{"compound": "K4NaLiB2P4", "space_group": "Cm", "system": "at p = 2 GPa", "method": "DFT (PBEsol)", "volume [Å³/atom]": 23.3}
{"compound": "LuMn2B6", "space_group": "Immm", "method": "r2SCAN meta-GGA", "density [g/cm³]": 7.262, "mean distance to the nearest neighbour [Å]": 1.904, "lattice constant a [Å]": 3.073, "lattice constant b [Å]": 6.338, "lattice constant c [Å]": 8.211, "mean distance from the Lu site to its 26 nearest neighbours [Å]": 2.980}
{"compound": "epsilon-Ti2N", "space_group": "P42/mnm", "system": "-2.4% biaxial strain in the (100) plane", "method": "HSE06 hybrid DFT", "volume [Å³/atom]": 11.8, "measured": "unstrained Ti2N (P42/mnm): volume 12.37 Å³/atom (diffraction)"}
{"compound": "C10H8N2S2", "space_group": "P2_1/c", "system": "at p = 3 GPa", "method": "HISS", "electron effective mass [m_e]": 1.02}
{"compound": "beta1-Cu3Al", "space_group": "Fm-3m", "method": "r²SCAN+D3(BJ)", "density of states within about 0.2 eV of the Fermi level [states/eV per atom]": 0.254, "mean Fermi velocity [10⁵ m/s]": 12.30}
{"compound": "Rb2TlLuCl6", "space_group": "P4/mmm", "method": "DFT (PBEsol)", "hole mass (harmonic mean over directions) [m_e]": 0.224}
{"compound": "Zr2V2S7Se", "space_group": "Cm", "system": "at the lattice parameters of Zr2Sn2S7Se", "method": "HSE06 hybrid DFT", "largest spin moment on one atom [μB]": 1.356}
{"compound": "Pb5S2SeTe2", "space_group": "I4mm", "system": "at p = 4 GPa", "method": "DFT-LDA", "volume [Å³/atom]": 27.3}
{"compound": "LaCoIn5", "space_group": "P4/mmm", "system": "[100]–[001] shear strain: +1.5%", "method": "r2SCAN meta-GGA", "density of states within about 0.2 eV of the Fermi level [states/eV per atom]": 0.369, "energy relative to the unstrained cell [meV/atom]": 0.545, "shear stress [GPa]": 0.499}
{"compound": "Rb4HfSe4", "space_group": "I-42m", "system": "+2.25% biaxial strain in the (001) plane, other dimensions held", "method": "HSE06 hybrid DFT", "mean distance to the nearest neighbour [Å]": 2.899, "shortest distance from Hf to its first shell of neighbours [Å]": 2.522, "longest distance from Hf to its first shell of neighbours [Å]": 2.522}
{"compound": "Mg2CoSn", "space_group": "P6_3/mmc", "system": "biaxial ε_∥ = +1%, (0001) plane", "method": "TPSS", "density of states within about 0.2 eV of the Fermi level [states/eV per atom]": 0.607}
{"compound": "Cd3SiO", "space_group": "Imma", "system": "at the lattice parameters of Ca3SiO", "method": "N12", "density of states within about 0.2 eV of the Fermi level [states/eV per atom]": 0.205}
{"compound": "FeNiSi", "space_group": "P6_3/mmc", "method": "r2SCAN meta-GGA", "remark": "doubtful", "volume [Å³/atom]": 11.2}
{"compound": "H4NiO2F2", "space_group": "C2/m", "method": "MS-PBEl", "magnetic moment [μB/atom]": 0.22}
{"compound": "Cd3HgZn4Se8", "space_group": "R3m", "system": "at p = 1.5 GPa", "method": "r2SCAN meta-GGA", "hole mass (harmonic mean over directions) [m_e]": 0.314}
{"compound": "Al2Ga2S5Se", "space_group": "C2", "method": "r2SCAN meta-GGA", "electron effective mass [m_e]": 0.46}